Computed values

Task: estimate the PET-OMat-S (machine-learned potential) result for Ti3CN2 [C2/m, No. 12].
Answer: mean atomic volume 9.8 Å^3/atom

Task: estimate the MACE-MPA-0 (machine-learned potential) result for ZrHfSr2O6 [Fm-3m, No. 225] (pressure: 3 GPa).
Answer: mean atomic volume 14.2 Å^3/atom

Task: estimate the PET-OMat-S (machine-learned potential) result for NbCrN2 [P4/mmm] (+1.5% uniaxial strain along [100]).
Answer: mean atomic volume 10.2 Å^3/atom

Q: What does PBE give for quartz-type GaAsO4 (-1.5% isotropic strain within the (11-20) plane)?
A: The mean atomic volume is 14.4 Å^3/atom.
Experimentally, unstrained GaAsO4 (P3121) has a volume of 13.63 Å³/atom (293 K, diffraction).

Q: What does MACE-MPA-0 (machine-learned potential) give for Sr3Zr2HfO9 [P-3m1]?
A: The mean atomic volume is 14.6 Å^3/atom.

Task: estimate the Stillinger-Weber (force field) result for Zn6SeTe5 [P3m1] (-1% uniaxial strain along [1-100]).
Answer: mean atomic volume 27.3 Å^3/atom

Task: estimate the CHGNet 0.3.0 (machine-learned potential) result for NbTaSiGe [Pmm2, No. 25] (pressure: 3 GPa) (remark: doubtful: it relaxed to a cell whose proportions differ from the given one's by over 8%).
Answer: mean atomic volume 16.5 Å^3/atom

Q: What does GFN1-xTB (tight binding) give for SiGe [Pm, No. 6] (+1% isotropic strain within the (001) plane)?
A: The mean atomic volume is 23.5 Å^3/atom.